Calculations on Hf1 O6 Sr2 Zr1 [#6] with HSE06 yield a theoretical E_gap of 5.19 eV. With MACE-MPA-0 (machine-learned potential), we obtain for Ga1 In1 Sb6 Y4 [#8] (remark: without LO-TO splitting) a highest optical phonon frequency at Γ of 170 cm-1. Calculations on Cl6 N1 S2 Sb1 [#71] (at 1.5 GPa) with HSE06+D3 yield a mean atomic volume of 24.4 Å3/atom. In the lab, Cl6 N1 S2 Sb1 (Immm) at ambient pressure shows a volume of 26.22 Å³/atom (diffraction). Calculations on As1 O8 Sc2 Ta1 [#65] with SevenNet-l3i5 (machine-learned potential) yield a Hill shear modulus of 93.58 GPa, a Hill-averaged Young's modulus of 241.1 GPa, a νH of 0.288, a longitudinal acoustic velocity (polycrystalline average) of 7.438 km/s, a shear sound speed (polycrystalline) of 4.057 km/s and a θD^el of 596.3 K. Calculations on Li2 Na2 P2 Sr1 [#166] with PBEsol yield an incompressibility of 37 GPa. With PET-OMat-S (machine-learned potential), we obtain for Ba1 Ir1 Te1 [#187] (remark: without LO-TO splitting) a highest optical phonon frequency at Γ of 172 cm-1. Calculations on Pb2SnS2Te [P-3m1] (+1.2% uniaxial strain along [0001]) with r2SCAN yield a strain energy of 0.615 meV/atom and a uniaxial normal stress (compression negative) of 0.597 GPa. With r2SCAN+SOC, we obtain for Ge7 Si3 Sn2 [#156] a theoretical E_gap of 0.00 eV. Calculations on Ag2AuCu2 [Cm] with PET-OMAD-S (machine-learned potential) yield a ΔHf of 0.03 eV atom⁻¹. Calculations on Co1 La3 Sn1 [#221] (+0.8% biaxial strain in the (111) plane) with PBEsol (remark: without LO-TO splitting) yield a highest optical phonon frequency at Γ of 131 cm-1. Calculations on Br1 Cl2 H1 Li4 [#10] with r2SCAN (remark: doubtful) yield a hole eff. mass (directional harmonic avg.) of 1.972 m₀. With PBEsol, we obtain for Ba1 Se2 Te1 [#9] a total (electronic + ionic) dielectric constant of 18.4. Calculations on Ta2Li [P21/m] with CHGNet 0.3.0 (machine-learned potential) (remark: doubtful: it relaxed to a cell whose proportions differ from the given one's by over 8%) yield a mean atomic volume of 17.7 Å3/atom. With evGW0@r2SCAN, we obtain for rock-salt RbCl [Fm-3m] a theoretical E_gap of 8.26 eV. Measurements on it find a band gap of 8.2 eV (NaCl type). With r2SCAN, we obtain for Mg3 Se1 Te3 Zn1 [#6] a mass per unit volume of 4.074 g/cc, an avg. NN distance rNN of 2.640 Å, a lattice parameter along the a axis of 7.646 Å, a unit-cell edge length b of 4.417 Å, a unit-cell parameter c of 7.690 Å and a β angle of the conventional unit cell of 109.6 degrees. Calculations on As4 Ca2 Hf1 Zr1 [#10] with HSE06 (remark: without LO-TO splitting) yield a highest optical phonon frequency at Γ of 239 cm-1.